DFT results

We ran r2SCAN on NiPtSi2 [Pmn21] and found that its cell volume per atom is 13.6 Å3/atom.
When Bi4Ge5OsO18 [P1] is calculated with r²SCANh, the cell volume per atom is 14.8 Å3/atom.
We ran HSE06 on MgZnGa2S5 [Pm] and found that its cell volume per atom is 22.0 Å3/atom.
We ran r2SCAN on Sc3ZrC2NH2 [R3m] and found that its cell volume per atom is 11.4 Å3/atom.
We ran r2SCAN on Be4Te3Se [I-42m] and found that its cell volume per atom is 21.2 Å3/atom.
Measurements on SrAl4O7 (C2/c) find a volume of 13.03 Å³/atom (diffraction). When SrAl4O7 [P63/m] is calculated with r2SCAN, the cell volume per atom is 11.2 Å3/atom.
When K2Na4Ba3O6 [P-3m1] is calculated with r²SCAN+rVV10, the cell volume per atom is 18.1 Å3/atom.
When Ag12Cd12Ga11CmTe36 [Cm] is calculated with r²SCAN+rVV10, the cell volume per atom is 31.8 Å3/atom.
When Th2SiTe2 [P-3m1] is calculated with r²SCAN+D4, the cell volume per atom is 35.3 Å3/atom.
When TaAlB4 [P6/mmm] is calculated with r2SCAN, the cell volume per atom is 8.8 Å3/atom.
We ran r²SCANh on Mg16Sb8N23F [P1] and found that its cell volume per atom is 13.5 Å3/atom.
We ran r2SCAN on Mg13Cd4In2Te18 [Pmm2] and found that its cell volume per atom is 34.2 Å3/atom.
Experiment gives TlF3 (Pnma) a volume of 12.40 Å³/atom (diffraction). We ran r2SCAN on TlF3 [Pnma] and found that its cell volume per atom is 12.5 Å3/atom.
We ran r²SCAN+U on LaFe2O5 [Pbam] and found that its cell volume per atom is 12.3 Å3/atom.
We ran r2SCAN on Mg4Sb2O9 [P-3c1] and found that its cell volume per atom is 10.8 Å3/atom.
We ran HSE06 on CuGaSnSeS3 [Pc] and found that its cell volume per atom is 23.5 Å3/atom.
When Cs11La13N2Se3S20 [Pm] is calculated with r²SCANh, the cell volume per atom is 31.7 Å3/atom.
When Zr19N20 [R-3m] is calculated with r2SCAN, the cell volume per atom is 12.2 Å3/atom.
We ran r²SCANh on Mg3NiO4 [Cm] and found that its cell volume per atom is 11.8 Å3/atom.
When K2MgSnO4 [I-4] is calculated with HSE06, the cell volume per atom is 17.1 Å3/atom.
When TiP [R-3m] (NSP calculation) is calculated with r2SCAN, the cell volume per atom is 15.6 Å3/atom.
We ran r²SCAN+rVV10 on cubic CsK2Sb and found that its cell volume per atom is 39.0 Å3/atom.
We ran r2SCAN on Mn3V3O8 [P-1] and found that its cell volume per atom is 10.9 Å3/atom.
When FeHf29N40 [C2/m] is calculated with r2SCAN, the cell volume per atom is 13.0 Å3/atom.
We ran r2SCAN on MgMnW3N5 [R3m] and found that its cell volume per atom is 10.0 Å3/atom.
We ran r2SCAN on Ni4Ge3P9 [R-3] and found that its cell volume per atom is 15.4 Å3/atom.
We ran r2SCAN on NiIn8Te6 [Fm-3m] and found that its cell volume per atom is 32.1 Å3/atom.
Experiment gives UCoGa5 (P4/mmm) a volume of 17.21 Å³/atom (diffraction). We ran r2SCAN on UCoGa5 [P4/mmm] and found that its cell volume per atom is 17.1 Å3/atom.
When Ca15Sn17O48 [R3] is calculated with B3LYP, the cell volume per atom is 13.8 Å3/atom.
When Hf7SnO15 [P21] is calculated with r2SCAN, the cell volume per atom is 12.1 Å3/atom.
We ran r2SCAN on Ag2Nb3S6 [Cmc21] and found that its cell volume per atom is 19.5 Å3/atom.
When TaNi2Ru [Ama2] is calculated with r2SCAN, the cell volume per atom is 12.9 Å3/atom.